Simulation summary

r2SCAN meta-GGA predicts that In8P7As (R3) (-2.4% uniaxial strain along [0001]) has a V/N of 23.6 Å³ per atom.
rev-vdW-DF2 predicts that CdMg3O4 (Pm-3m) (+1% biaxial strain in the (110) plane) has a strain energy E_s of 1.876 meV per atom and an average in-plane stress (σ_xx + σ_yy)/2 (tensile > 0) of 2.987 GPa.
In the lab, Sn (I41/amd) shows a volume of 27.05 Å³/atom (diffraction). r2SCAN meta-GGA gives simple cubic Sn (started as Pm-3m) a V/N of 28.6 Å³ per atom.
PBE+D3(BJ) predicts that WSSe (P-6m2) has a V/N of 18.6 Å³ per atom.
LAK predicts that CdNiO2 (R-3m) has a largest local spin magnetic moment μ_spin of 1.663 μ_B.
DFT (PBEsol) predicts that C4GeSi6Sn (P1) (+1% biaxial strain in the (001) plane) (remark: doubtful: it relaxed to a cell whose proportions differ from the given one's by over 8%) has a V/N of 13.7 Å³ per atom.
r2SCAN meta-GGA predicts that Ba2O6SnTi (Pmm2) (+1.6% uniaxial strain along [001]) has a V/N of 13.7 Å³ per atom.
PET-OMat-S (machine-learned potential) predicts that Co2Ni3Pd (P3m1) (-3% biaxial strain in the (0001) plane) has a strain energy E_s of 29.95 meV per atom and an average in-plane stress (σ_xx + σ_yy)/2 (tensile > 0) of -14.52 GPa.
GLLB-SC predicts that AgCLiSe3 (Cc) (at 6 GPa) has a calculated min. direct gap of 1.793 eV.
PBE0@PBE predicts that a two-dimensional structure of SSeSn2 (on the lattice of Ge2SSe) has a calculated min. direct gap of 2.424 eV.
DFT-LDA gives Pd2GeSi (P21/m) (remark: doubtful: it includes the strain energy of another functional's geometry) a formation enthalpy of -0.54 eV atom⁻¹.
SevenNet-l3i5 (machine-learned potential) predicts that GeSiTiV (Pmm2) (remark: doubtful: it relaxed to a cell whose proportions differ from the given one's by over 8%) has a formation enthalpy of -0.41 eV atom⁻¹.
SevenNet-0+D3(BJ) (machine-learned potential) predicts that Cd2HgMgTe4 (Pm) (-0.75% uniaxial strain along [010]) has a strain energy E_s of 0.158 meV per atom and a σ_uniaxial (tensile > 0) of -0.192 GPa.
DFT-LDA predicts that Ag3BrCl5Li3 (P3m1) has a hole effective mass (harmonic mean over directions) of 0.829 m_e.
Measurements on unstrained Mg3P2 (Pn-3m) find a volume of 20.75 Å³/atom (diffraction). PET-OMat-S (machine-learned potential) predicts that Mg3P2 (P-3m1) (-0.5% biaxial strain in the (0001) plane) has a V/N of 19.5 Å³ per atom.
HSE06 hybrid DFT gives BrSbSn2 (P-6m2) a calculated band-gap energy of 0.00 eV.
r2SCAN+rVV10 predicts that FeMnTe2 (P-3m1) (-0.5% biaxial strain in the (0001) plane) has a mean density of states in a window of roughly ±0.2 eV centred on E_F of 0.312 states/eV per atom, a spin polarization near the Fermi level of 72.57 % and a largest local spin magnetic moment μ_spin of 3.878 μ_B.
In experiments on CSi (α (6H), P63mc), the density is 3.2 g/cm³. r2SCAN meta-GGA predicts that CSi (C2/m) has a density ρ of 3.076 g/cm³, a mean NN distance of 1.760 Å, a unit cell dimension a of 10.14 Å, a b-axis length of 3.095 Å, a c-axis lattice parameter of 5.589 Å and an angle between the a and c axes of the conventional cell of 99.28 deg.
PET-OMAD-S (machine-learned potential) predicts that Nb2P3Ta (P-3m1) has a single-crystal elastic constant C44 of 90.60 GPa, a Poisson's ratio (Voigt–Reuss–Hill average) of 0.373, a longitudinal sound velocity v_l (polycrystalline) of 5.577 km/s, a transverse acoustic velocity v_T in polycrystalline form of 2.509 km/s and a Debye temperature derived from elastic moduli of 335.1 K.
CHGNet 0.3.0 (machine-learned potential) gives Ce2O6ScY (P3m1) (at 2 GPa) a V/N of 13.8 Å³ per atom.
PET-MAD-S 1.6 (machine-learned potential) predicts that GaN8Sc4Y3 (Pmmm) (+1% uniaxial strain along [100]) has a strain energy E_s of 1.195 meV per atom and a σ_uniaxial (tensile > 0) of 3.043 GPa.
PBE+D3(BJ) gives S2Se (C2) (at 1 GPa) a V/N of 22.3 Å³ per atom.
DFT (PBEsol) gives W3TaGeSi7 (Cm) a mean density of states in a window of roughly ±0.4 eV centred on E_F of 0.214 states/eV per atom.
PBEsol+D3 predicts that Al2NP (P-4m2) has a V/N of 14.7 Å³ per atom.